Computed values

BiSc2LiO6 (R3, no. 146), R3 ordered phase, 12% dissimilar pairs | DFT-PBEsol | bulk elastic modulus 95 GPa
Co21NiPt2 (Immm), at 1.5 GPa | DFT-PBEsol | density of states within about 0.4 eV of the Fermi energy 1.136 states/eV per atom | spin polarization near the Fermi level -60.15 % | maximum local spin moment 1.741 μB
Hg3Ti9CN2 (P-3m1, no. 164) | MACE-MPA-0 (machine-learned potential) | formation enthalpy -0.71 eV per atom
ScZr2Rh4Zn (R-3m), -3% biaxial strain in the (11-20) plane | DFT-r2SCAN | c-axis length 21.52 Å | density ρ 9.217 g/cm³ | average nearest-neighbor distance ⟨d_NN⟩ 2.650 Å | minimum first-shell distance around Zn 2.688 Å | maximum first-shell Zn–neighbour separation r_max 3.150 Å | out-of-plane strain ε_⊥ for the (11-20) orientation 3.372 %
Al6Ni2CaSr (Amm2, no. 38) | PET-OMat-S (machine-learned potential) | formation enthalpy -0.36 eV per atom
CS2 (Pnma, no. 62) | rVV10 | hole effective mass (harmonic mean over directions) 1.504 m_0
Mo2Ni2Si3Ge (P4mm, no. 99) | DFT-HSE06 | density of states within about 0.2 eV of the Fermi energy 0.458 states/eV per atom
ZnBiPTe (R-3m, no. 166), biaxially strained by -1% in the (0001) plane | PET-OMat-S+D3(BJ) (machine-learned potential) | cell volume per atom 24.7 Å³ per atom
Rb2CoF6 (Fm-3m), -3.6% uniaxial strain along [001], other dimensions held | AM05 | density of states within about 0.2 eV of the Fermi energy 0.893 states/eV per atom | spin polarization near the Fermi level -100 % | maximum local spin moment 0.816 μB
BaCa2Sn (Cmcm), +0.8% biaxial strain in the (001) plane | DFT-r2SCAN | maximum first-shell Ca–neighbour separation r_max 3.279 Å | out-of-plane strain ε_⊥ for the (001) orientation -1.071 %
CsAsO2 (P3_121, no. 152) | DFT-r2SCAN | density ρ 4.424 g/cm³ | average nearest-neighbor distance ⟨d_NN⟩ 2.060 Å | lattice constant a 6.343 Å | c-axis length 7.750 Å | mean As-site bond distance (CN = 2) 1.698 Å
Zn5SeTe4 (I-4, no. 82) | DFT-PBEsol | lowest zone-centre optic mode frequency (negative when imaginary) 63.50 cm⁻¹
NaMnBi (P4/nmm) | DFT-r2SCAN | hole effective mass (harmonic mean over directions) 0.284 m_0 | maximum local spin moment 4.213 μB [experiment: ordered moment = 4.5 μB (powder, for Mn, 16 K, neutron diffraction)]
Ni2Ta3 (I4/mmm, no. 139) | EAM (force field) | cell volume per atom 15.1 Å³ per atom
Al6Ni5 (Immm, no. 71) | DFT (LDA) (remark: doubtful: the average over energy may be far from the value at the Fermi level itself, and can even change the other way) | density of states within about 0.4 eV of the Fermi energy 0.389 states/eV per atom
Mo2PbK2O8 (R-3m, no. 166) | revTPSS (remark: doubtful: it includes the strain energy of another functional's geometry) | formation enthalpy -1.89 eV per atom
GaSrSiH (P3m1, no. 156) | DFT-PBEsol | lowest zone-centre optic mode frequency (negative when imaginary) 130.6 cm⁻¹
C7H8N4O (P21) | r2SCAN+D3(BJ) | formation enthalpy -0.17 eV per atom
Ruddlesden-Popper SnBa2O4, uniaxial strain ε = -1% along [110] | PET-OMAD-S (machine-learned potential) | cell volume per atom 16.2 Å³ per atom [experiment: unstrained SnBa2O4 (I4/mmm): volume = 16.17 Å³/atom (diffraction)]
Cd6S4SeTe (Cm) | Stillinger-Weber (force field) | G_VRH 34.36 GPa | Young's modulus (Voigt–Reuss–Hill average) 85.68 GPa | isotropic Poisson ratio (VRH) 0.247 | v_L (polycrystal) 4.420 km/s | transverse acoustic velocity v_T in polycrystalline form 2.562 km/s | θ_D from the mean sound velocity 283.3 K
Fe4CoZn5 (P4/mmm), on the lattice of Fe4CoAl5 | DFT-PBEsol | density of states within about 0.2 eV of the Fermi energy 0.957 states/eV per atom | spin polarization near the Fermi level -66.11 % | maximum local spin moment 2.049 μB | volumetric magnetocrystalline anisotropy K_mc (positive for easy axis, negative for easy plane) 0.416 MJ/m³ | orbital magnetic moment of the most magnetic element 0.084 μB
HgS (P3m1, no. 156) | DFT-HSE06 | calculated E_g (direct) 0.408 eV [experiment: HgS (P3221): band gap = 2.0 eV]
RbCN (Pmmn, no. 59) | DD-r2SCANH | calculated E_g (direct) 10.21 eV
Ge2Si3C7 (Amm2, no. 38), pressurized to 1 GPa | rev-vdW-DF2 | cell volume per atom 13.0 Å³ per atom